When Mo₁₂Pt₂AgAl (space group P2/m, monoclinic) ((010) in-plane biaxial strain of -1%) is calculated with MACE-MPA-0 (machine-learned potential), the average volume per atom is 15.6 Å3/atom. We ran PBE+U on Ba₂CrSn₂O₈ (space group P4bm, tetragonal) and found that its average volume per atom is 18.5 Å3/atom. When iron selenide (space group P6₃/mmc, hexagonal) (-1.5% strain applied along the [11̄00] axis) is calculated with DFT (LDA), the N(E) within ~0.2 eV of EF is 1.121 states/eV per atom, the average Fermi velocity is 2.664 10⁵ m/s, the near-EF spin polarization is -25.36 % and the highest spin magnetic moment among all atomic sites is 1.510 Bohr magnetons. We ran rev-vdW-DF2 on ruthenium ((0001) in-plane biaxial strain of +1.5%) and found that its lowest zone-centre optic mode frequency (negative when imaginary) is 192.2 cm⁻¹. We ran PET-OMat-S (machine-learned potential) on Mo₃Ir₃Ge₂Si (space group P6̄, hexagonal) and found that its bulk modulus K is 232 GPa. When Ga₄In₂N₃Sb₃ (space group Cm, monoclinic) is calculated with rSCAN (remark: doubtful), the N(E) within ~0.4 eV of EF is 0.237 states/eV per atom. When MgZnO₂ (space group P3m1, trigonal) ((0001) in-plane biaxial strain of -2%) is calculated with rigid-ion Morse (force field), the average volume per atom is 11.7 Å3/atom. We ran r²SCAN+D3(BJ) on Sn₂Te₃S (space group Cm, monoclinic) ((010) in-plane biaxial strain of -3%) and found that its largest Te–ligand distance in the first coordination shell is 3.642 angstrom and its out-of-plane strain ε⊥ for the (010) orientation is 2.785 %. We ran PBE+D3(BJ) on AlGa₇P₈ (space group P6̄m2, hexagonal) and found that its heat of formation is 0.09 eV/atom. When C (space group Fd-3m) is calculated with DFT (r2SCAN), the cell length a is 3.563 angstrom, the ρ is 3.527 g/cm³, the mean nearest-neighbor separation is 1.543 angstrom, the smallest first-neighbour distance of carbon is 1.543 angstrom and the largest C–ligand distance in the first coordination shell is 1.543 angstrom. In the lab, it shows a = 3.56 Å (diamond, 298 K) and a density of 3.52 g/cm³ (diamond, 300 K). We ran DFT (PBEsol) on rock-salt cadmium sulfide (space group Fm3̄m, cubic) and found that its bulk modulus K is 84 GPa. In the lab, CdS (P63mc) shows a bulk modulus of 62 GPa. We ran DFT (PBEsol) on tetragonal zircon bismuth vanadate (space group I4₁/amd, tetragonal) and found that its calculated lowest direct bandgap is 2.503 eV. We ran DFT (PBEsol) on RuFe₂Ni (space group P4/mmm, tetragonal) and found that its average volume per atom is 11.5 Å3/atom. We ran PET-OMat-S (machine-learned potential) on Al₂MnAg (space group P4/mmm, tetragonal) (remark: without LO-TO splitting) and found that its highest Γ-point phonon frequency is 305 cm⁻¹. We ran DFT (r2SCAN) on MgF2 (space group Pa-3) and found that its calculated electronic band gap is 7.73 eV. Measurements on MgF2 (P42/mnm) find a band gap of 12.0 eV. When TaN (space group P63/mmc) (on the lattice of MoN) is calculated with DFT (PBEsol), the N(E) within ~0.2 eV of EF is 0.270 states/eV per atom. When Ag2GaAlO4 (space group P-3m1) is calculated with MACE-MPA-0 (machine-learned potential), the average volume per atom is 12.0 Å3/atom. When Hf₃SnO₈ (space group P4̄m2, tetragonal) is calculated with DFT (PBE), the calculated electronic band gap is 2.48 eV. We ran DFT (r2SCAN) on W3MoSe6Te2 (space group Pmm2) (remark: doubtful) and found that its hole conductivity effective mass (directional harmonic mean) is 0.966 m0. When TaTiN₂ (space group P6̄, hexagonal) is calculated with PET-OMat-S (machine-learned potential), the bulk modulus K is 257 GPa. When wurtzite cadmium telluride (space group P6₃mc, hexagonal) is calculated with DFT (LDA), the average volume per atom is 32.6 Å3/atom. When CdTe (F-43m) is measured, the volume is 34.01 Å³/atom (diffraction). We ran PET-OMAD-S (machine-learned potential) on LaY₃Pt₄Bi₄ (space group Cm, monoclinic) ((001) in-plane biaxial strain of -1.2%) and found that its average volume per atom is 24.8 Å3/atom. We ran DFT (PBEsol) on α-Zr (space group P63/mmc) (at 2 GPa) and found that its cell length a is 3.161 angstrom, its unit cell dimension c is 5.095 angstrom, its ρ is 6.872 g/cm³, its mean nearest-neighbor separation is 3.134 angstrom, its smallest first-neighbour distance of zirconium is 3.134 angstrom and its largest Zr–ligand distance in the first coordination shell is 3.161 angstrom. Experiment gives Zr (hexagonal, P63/mmc) at ambient pressure a = 3.23 Å. Experiment gives Zr (α, hcp, P63/mmc) at ambient pressure a density of 6.5 g/cm³ (298 K). When LaYV2O6 (space group Pmn21) is calculated with DFT (PBEsol), the average volume per atom is 11.4 Å3/atom.